Calculations on ordered Na0.5Li0.5Se in P-3m1 with DFT-r2SCAN yield a density of 3.456 g/cm³, a mean distance to the nearest neighbour of 2.661 Å, a lattice constant a of 4.440 Å and a lattice constant c of 21.15 Å. With rev-vdW-DF2, we obtain for SnCdO2 in Cmc21 a density of 7.132 g/cm³, a mean distance to the nearest neighbour of 2.143 Å, a lattice constant a of 4.572 Å, a lattice constant b of 4.993 Å, a lattice constant c of 10.73 Å and a mean distance from the Cd site to its 2 nearest neighbours of 2.341 Å. With DFT (LDA), we obtain for CoInTeSe in P3m1 a density of 7.488 g/cm³, a mean distance to the nearest neighbour of 2.575 Å, a lattice constant a of 3.692 Å, a lattice constant c of 7.143 Å and a mean distance from the In site to its 7 nearest neighbours of 3.190 Å. With DFT (LDA), we obtain for ZnBAlS4 in I-4 a density of 3.087 g/cm³, a mean distance to the nearest neighbour of 2.016 Å, a lattice constant a of 5.243 Å, a lattice constant c of 9.057 Å and a mean distance from the B site to its 4 nearest neighbours of 1.915 Å. Calculations on NiIrW4 in R-3m with DFT-PBEsol yield a density of 16.37 g/cm³, a mean distance to the nearest neighbour of 2.529 Å, a lattice constant a of 3.837 Å, a lattice constant c of 23.55 Å and a mean distance from the Ir site to its 8 nearest neighbours of 2.640 Å. With DFT-r2SCAN, we obtain for SnPt2Li in Fm-3m a density of 13.70 g/cm³, a mean distance to the nearest neighbour of 2.728 Å, a lattice constant a of 6.301 Å and a mean distance from the Pt site to its 8 nearest neighbours of 2.728 Å. Calculations on Bi2Li3PS6 in P-3m1 with DFT-PBE yield a density of 4.591 g/cm³, a mean distance to the nearest neighbour of 2.675 Å, a lattice constant a of 3.840 Å, a lattice constant c of 18.75 Å and a mean distance from the Li site to its 6 nearest neighbours of 2.696 Å. Calculations on MnK6O4 in P6_3mc with DFT-PBEsol yield a density of 2.881 g/cm³, a mean distance to the nearest neighbour of 2.368 Å, a lattice constant a of 8.488 Å, a lattice constant c of 6.531 Å and a mean distance from the K site to its 3 nearest neighbours of 2.718 Å. Calculations on MoWO5 in C2/m (ordered C2/m structure with 71% unlike-atom pairs) with DFT-PBEsol yield a density of 6.511 g/cm³, a mean distance to the nearest neighbour of 1.893 Å, a lattice constant a of 7.495 Å, a lattice constant b of 7.573 Å, a lattice constant c of 6.732 Å and a β of the conventional cell of 106.2 °. Calculations on cubic perovskite potassium zinc fluoride with DFT-r2SCAN yield a density of 4.047 g/cm³, a mean distance to the nearest neighbour of 2.191 Å, a lattice constant a of 4.046 Å and a mean distance from the Zn site to its 6 nearest neighbours of 2.023 Å. In the lab, it shows a density of 4.02 g/cm³ (perovskite) and a = 4.055 Å. Calculations on Bi2Se2ICl in Pmn2_1 with r²SCAN+D3(BJ) yield a density of 6.642 g/cm³, a mean distance to the nearest neighbour of 2.836 Å, a lattice constant a of 4.149 Å, a lattice constant b of 8.668 Å, a lattice constant c of 10.27 Å and a mean distance from the Se site to its 3 nearest neighbours of 2.810 Å. Calculations on cesium lead bromide in I4/mcm with DFT-PBE yield a density of 4.586 g/cm³, a mean distance to the nearest neighbour of 3.176 Å, a lattice constant a of 8.316 Å, a lattice constant c of 12.14 Å and a shortest distance from Pb to another atom of 3.028 Å. In the lab, CsPbBr3 (orthorhombic, Pnma) shows a density of 4.87 g/cm³ (300 K). With rev-vdW-DF2, we obtain for Hg3SnSe3Te in P4mm a density of 8.713 g/cm³, a mean distance to the nearest neighbour of 2.855 Å, a lattice constant a of 4.163 Å, a lattice constant c of 11.93 Å and a mean distance from the Hg site to its 3 nearest neighbours of 2.920 Å. With DFT-PBEsol, we obtain for κ-Co3AlC in Pm-3m a density of 7.193 g/cm³, a mean distance to the nearest neighbour of 1.992 Å, a lattice constant a of 3.680 Å and a mean distance from the Al site to its 12 nearest neighbours of 2.602 Å. Calculations on rock-salt tin selenide in Fm-3m (under biaxial strain of -2.4% in the (110) plane) with DFT-PBE yield a density of 6.094 g/cm³, a mean distance to the nearest neighbour of 2.956 Å, a shortest distance from Sn to its first shell of neighbours of 2.956 Å, a longest distance from Sn to its first shell of neighbours of 3.020 Å and a strain normal to the (110) plane of 1.770 %. When unstrained SnSe (Pnma) is measured, the density is 6.179 g/cm³ (273 K). With DFT-PBEsol, we obtain for Ga4W in Immm a density of 9.007 g/cm³, a mean distance to the nearest neighbour of 2.455 Å, a lattice constant b of 5.870 Å, a lattice constant c of 7.388 Å and a mean distance from the W site to its 12 nearest neighbours of 2.826 Å.